Calculated properties

BaSnRuO5 (R-3m, No. 166) was studied in r²SCAN, where its E_f equals -1.93 eV per atom.
Within r2SCAN+rVV10, 1T-chromium disulfide(0001) is found to have a vacuum work function of 6.51 eV.
Zn2ScAlSeS4 (R3m, No. 160) was studied in HSE, where its calculated minimum direct band gap equals 2.24 eV and its calculated electronic band gap Eg with SOC included equals 1.95 eV.
NdCu2O4 (C2/c, No. 15) was studied in r²SCAN (remark: 4f moments left out), where its site magnetic moment (max.) equals 0.56 μ_B, its magnetization equals 0.00 T and its FM stabilisation energy against the most favourable competing order equals -2 meV per magnetic atom.
Cu2ZnMn(AsO4)2 (Pmma, No. 51) was studied in r2SCAN+U, where its mass density equals 5.46 g/cc and its formation energy with respect to competing phases equals 35 meV/atom.
Within r²SCAN, Mo4NH2(111) (Pbam, No. 55) is found to have a surface formation energy of 2.21 J/m^2.
TcFe2B (I-4, No. 82) was studied in r²SCAN, where its volume equals 10.7 Å3/atom.
Within r2SCANh, AgSbTeO6 (Imma) is found to have a calculated minimum direct band gap of 1.65 eV, a calculated electronic band gap Eg with SOC included of 1.52 eV, a mass density of 5.76 g/cc and a formation energy with respect to competing phases of 8 meV/atom.
ordered Mg0.25Zn0.75S (C2, No. 5) was studied in GGA-PBEsol, where its E_f equals -0.85 eV per atom.
Within r²SCAN, Ag2GaBO4 (P2_1/c, No. 14) is found to have a mass density of 6.65 g/cc, a formation energy with respect to competing phases of 63 meV/atom and an energy of cohesion of 4.76 eV per atom.
Within r²SCAN, SrAl3Ge2 (P-3m1) is found to have a magnetization M of 0.00 Bohr magnetons per atom.
Within r²SCAN, Nb2PdSn2 (Imma) is found to have a volume of 19.6 Å3/atom.
Hf2TiO5 (P-1, No. 2) was studied in r2SCAN+U, where its site magnetic moment (max.) equals 1.20 μ_B, its magnetization equals 0.00 T and its FM stabilisation energy against the most favourable competing order equals -46 meV per magnetic atom.
Within r2SCAN+rVV10, B2TeS2 (P2/m, No. 10) is found to have an E_f of -0.36 eV per atom.
Experimentally, DyFeO3 (Pnma) has a band gap of 2.1 eV (nanostructure). hexagonal dysprosium orthoferrite (P6_3cm, No. 185) was studied in HSE (remark: 4f levels left out), where its calculated minimum direct band gap equals 3.07 eV.
Within r2SCAN+rVV10, Mn3ZrS5 (C2/m, No. 12) is found to have a mass density of 4.31 g/cc, a formation energy with respect to competing phases of 17 meV/atom and an energy of cohesion of 4.84 eV per atom.
Within r2SCAN fit to orders, Monte Carlo, Zn3Fe2SiS8 (Pc, No. 7) (transition: Curie) is found to have a TC (energy-mapping method) of 688 K.
CaZn2O3 (R3m, No. 160) was studied in r²SCAN, where its volume equals 12.7 Å3/atom.
BaPt2Si2 (I4/mmm) was studied in r²SCAN, where its shear modulus G equals 19 GPa and its elastic modulus equals 50 GPa.
Within HSEsol, Cs2CuSbCl6 (Fm-3m, No. 225) is found to have a volume of 27.4 Å3/atom.
Fe4TlSb12 (Im-3) was studied in r²SCAN, where its shear modulus G equals 52 GPa and its elastic modulus equals 125 GPa.
Within the RPA on formation and cohesion (on r2SCAN's orbitals), Y2PtAs2 (P6_3mc, No. 186) (remark: from grey As) is found to have a RPA-calculated E_form of -1.47 eV per atom.
Within r²SCAN, TaMn7Ni8As8 (Pmm2, No. 25) is found to have a shear modulus G of 53 GPa and an elastic modulus of 139 GPa.
NaVF5 (C2/c, No. 15) was studied in r2SCAN+U, where its site magnetic moment (max.) equals 0.76 μ_B, its magnetization equals 0.00 T and its FM stabilisation energy against the most favourable competing order equals -1 meV per magnetic atom.